Computed values

r2SCAN+rVV10 run on CuZn(OH)3Cl (space group #11) finished: bulk over shear modulus = 1.95, longitudinal sound speed = 4.60 km/s, transverse sound speed = 2.54 km/s, mean sound speed = 2.83 km/s, Debye temperature = 380 K, minimum lattice thermal conductivity = 1.1 W/(m K)
r2SCAN run on beta-BaHf(PO4)2 finished: bulk over shear modulus = 1.63, longitudinal sound speed = 5.34 km/s, transverse sound speed = 3.11 km/s, mean sound speed = 3.45 km/s, Debye temperature = 416 K, minimum lattice thermal conductivity = 1.1 W/(m K)
r2SCAN run on Zr5Zn4Ga (space group P4/mmm) (remark: metallic, and in good metals electrons carry most of the heat) finished: bulk over shear modulus = 3.43, longitudinal sound speed = 4.73 km/s, transverse sound speed = 2.17 km/s, mean sound speed = 2.44 km/s, Debye temperature = 275 K, minimum lattice thermal conductivity = 0.72 W/(m K)
r2SCAN run on Fe6Zn2CN (space group #12) (remark: metallic, and in good metals electrons carry most of the heat) finished: bulk over shear modulus = 1.90, longitudinal sound speed = 6.20 km/s, transverse sound speed = 3.45 km/s, mean sound speed = 3.84 km/s, Debye temperature = 511 K, minimum lattice thermal conductivity = 1.5 W/(m K)
r2SCAN run on Pd3Cu2Ag2 (space group #12) (remark: metallic, and in good metals electrons carry most of the heat) finished: bulk over shear modulus = 3.55, longitudinal sound speed = 4.38 km/s, transverse sound speed = 1.98 km/s, mean sound speed = 2.23 km/s, Debye temperature = 272 K, minimum lattice thermal conductivity = 0.78 W/(m K)
r2SCAN run on FeNiB (space group #46) (remark: metallic, and in good metals electrons carry most of the heat) finished: bulk over shear modulus = 2.35, longitudinal sound speed = 7.11 km/s, transverse sound speed = 3.70 km/s, mean sound speed = 4.14 km/s, Debye temperature = 595 K, minimum lattice thermal conductivity = 1.9 W/(m K)
r2SCAN run on Sr4Nb2O9 (space group #2) finished: bulk over shear modulus = 2.21, longitudinal sound speed = 6.00 km/s, transverse sound speed = 3.19 km/s, mean sound speed = 3.56 km/s, Debye temperature = 435 K, minimum lattice thermal conductivity = 1.2 W/(m K)
r2SCAN run on Fe3Sn7 (space group Im-3m) (remark: metallic, and in good metals electrons carry most of the heat) finished: bulk over shear modulus = 2.21, longitudinal sound speed = 3.46 km/s, transverse sound speed = 1.83 km/s, mean sound speed = 2.05 km/s, Debye temperature = 221 K, minimum lattice thermal conductivity = 0.52 W/(m K)
r2SCAN run on Ag2F3 (space group #15) finished: bulk over shear modulus = 4.39, longitudinal sound speed = 3.35 km/s, transverse sound speed = 1.40 km/s, mean sound speed = 1.58 km/s, Debye temperature = 193 K, minimum lattice thermal conductivity = 0.57 W/(m K)
r2SCAN run on FeZr2S4 (space group Cm) finished: bulk over shear modulus = 1.97, longitudinal sound speed = 5.17 km/s, transverse sound speed = 2.85 km/s, mean sound speed = 3.17 km/s, Debye temperature = 348 K, minimum lattice thermal conductivity = 0.82 W/(m K)
r2SCAN run on Hf6RhSe2 (space group #189) (remark: metallic, and in good metals electrons carry most of the heat) finished: bulk over shear modulus = 2.07, longitudinal sound speed = 4.24 km/s, transverse sound speed = 2.30 km/s, mean sound speed = 2.56 km/s, Debye temperature = 285 K, minimum lattice thermal conductivity = 0.68 W/(m K)
r2SCAN run on Nb2Se3 (space group #11) (remark: metallic, and in good metals electrons carry most of the heat) finished: bulk over shear modulus = 1.60, longitudinal sound speed = 4.37 km/s, transverse sound speed = 2.55 km/s, mean sound speed = 2.83 km/s, Debye temperature = 307 K, minimum lattice thermal conductivity = 0.70 W/(m K) [measured: Debye temperature = 223 K (monoclinic, Mo2S3 type, single crystal, calorimetric, relaxation calorimetry)]
r2SCAN+rVV10 run on C9H16B9NO (space group #2) finished: bulk over shear modulus = 1.94, longitudinal sound speed = 3.83 km/s, transverse sound speed = 2.12 km/s, mean sound speed = 2.36 km/s, Debye temperature = 341 K, minimum lattice thermal conductivity = 1.1 W/(m K)
r2SCAN run on ScTaSi2O8 (space group #119) finished: bulk over shear modulus = 2.05, longitudinal sound speed = 8.49 km/s, transverse sound speed = 4.61 km/s, mean sound speed = 5.15 km/s, Debye temperature = 703 K, minimum lattice thermal conductivity = 2.1 W/(m K)
r2SCAN+rVV10 run on Sr2MgP2 (space group Ibam) finished: bulk over shear modulus = 1.97, longitudinal sound speed = 5.08 km/s, transverse sound speed = 2.79 km/s, mean sound speed = 3.11 km/s, Debye temperature = 311 K, minimum lattice thermal conductivity = 0.67 W/(m K)
r2SCAN run on Nb4VNi4P4 (space group #87) (remark: metallic, and in good metals electrons carry most of the heat) finished: bulk over shear modulus = 1.92, longitudinal sound speed = 7.11 km/s, transverse sound speed = 3.94 km/s, mean sound speed = 4.39 km/s, Debye temperature = 557 K, minimum lattice thermal conductivity = 1.5 W/(m K)
r2SCAN run on Hf2Rh3Pd3 (space group #47) (remark: metallic, and in good metals electrons carry most of the heat) finished: bulk over shear modulus = 2.12, longitudinal sound speed = 5.11 km/s, transverse sound speed = 2.75 km/s, mean sound speed = 3.07 km/s, Debye temperature = 368 K, minimum lattice thermal conductivity = 0.95 W/(m K)
r2SCAN run on cubic K2Sn2O3 finished: bulk over shear modulus = 1.40, longitudinal sound speed = 3.54 km/s, transverse sound speed = 2.14 km/s, mean sound speed = 2.37 km/s, Debye temperature = 256 K, minimum lattice thermal conductivity = 0.57 W/(m K)
r2SCAN run on La3Au8Al3 (space group C2/m) (remark: metallic, and in good metals electrons carry most of the heat) finished: bulk over shear modulus = 3.04, longitudinal sound speed = 3.46 km/s, transverse sound speed = 1.65 km/s, mean sound speed = 1.86 km/s, Debye temperature = 200 K, minimum lattice thermal conductivity = 0.49 W/(m K)
r2SCAN run on Y8CuAg2 (space group #12) (remark: metallic, and in good metals electrons carry most of the heat) finished: bulk over shear modulus = 2.33, longitudinal sound speed = 3.87 km/s, transverse sound speed = 2.02 km/s, mean sound speed = 2.26 km/s, Debye temperature = 223 K, minimum lattice thermal conductivity = 0.48 W/(m K)
r2SCAN run on NaCuZr2F11 (space group P-1) finished: bulk over shear modulus = 1.47, longitudinal sound speed = 4.44 km/s, transverse sound speed = 2.65 km/s, mean sound speed = 2.93 km/s, Debye temperature = 362 K, minimum lattice thermal conductivity = 0.93 W/(m K)
r2SCAN+rVV10 run on Y3NiTe (space group #12) (remark: metallic, and in good metals electrons carry most of the heat) finished: bulk over shear modulus = 1.91, longitudinal sound speed = 4.17 km/s, transverse sound speed = 2.32 km/s, mean sound speed = 2.58 km/s, Debye temperature = 260 K, minimum lattice thermal conductivity = 0.56 W/(m K)
r2SCAN run on ScMn6GaSn5 (space group #187) (remark: metallic, and in good metals electrons carry most of the heat) finished: bulk over shear modulus = 1.29, longitudinal sound speed = 4.35 km/s, transverse sound speed = 2.68 km/s, mean sound speed = 2.96 km/s, Debye temperature = 335 K, minimum lattice thermal conductivity = 0.78 W/(m K)
r2SCAN run on HfZr2Rh2PdAl3 (space group Amm2) (remark: metallic, and in good metals electrons carry most of the heat) finished: bulk over shear modulus = 2.75, longitudinal sound speed = 5.38 km/s, transverse sound speed = 2.66 km/s, mean sound speed = 2.99 km/s, Debye temperature = 344 K, minimum lattice thermal conductivity = 0.89 W/(m K)